51R-SiC, uniaxially strained by +0.75% along [0001] / PBEsol / cell volume per atom: 10.4 A^3/atom; vs measured: unstrained SiC (51-layer polytype, R3m): volume 10.34 Å³/atom (diffraction)
Sr3SnSe [P3m1] / HSE06@PBE / calculated VBM–CBM gap: 0.72 eV
NaBiTi2O6 [P4mm], at 8 GPa / LDA (remark: doubtful) / average electron effective mass: 0.70 mₑ
PtCo$_{3}$SiS$_{2}$ [R-3m], 5 GPa / RPBE / net magnetization: 0.30 μB per atom
rutile TiO$_{2}$ [P4$_{2}$/mnm], shear strain of +3% between the [100] and [001] directions / GFN1-xTB (tight binding) / calculated smallest direct gap: 1.474 eV; vs measured: unstrained TiO2 (rutile, P42/mnm): smallest direct gap 3.2 eV
RbF [Fm-3m] / PBE / mean clamped-ion dielectric constant: 2.185 / long-wavelength refractive index n$_{∞}$ averaged over polarisation directions: 1.478 / optical anisotropy Δn (n$_{e}$ − n$_{o}$): 0.000; vs measured: electronic permittivity 1.93 (293 K), refractive index 1.388 (at 2000 nm)
Mg$_{8}$FeCoO$_{10}$ [Cm] / PBE+U / E$_{form}$: -2.67 eV per atom
IrPt2Ni5Si8 [Pm], +2.4% biaxial strain in the (001) plane, other dimensions held / PBEsol / calculated VBM–CBM gap: 0.00 eV
Mg3MnCr8O16 [Cm] / PBE+U / net magnetization: 0.18 μB per atom
TaNbC2 [Cm] / MACE-MPA-0 (machine-learned potential) / bulk modulus: 313 GPa
TiTa$_{3}$C$_{4}$ [P3m1] / rSCAN (remark: doubtful: it includes the strain energy of another functional's geometry) / E$_{form}$: -0.27 eV per atom
In$_{6}$S$_{7}$ [P2$_{1}$/m] / PBE (remark: doubtful: it includes the strain energy of another functional's geometry) / E$_{form}$: -0.49 eV per atom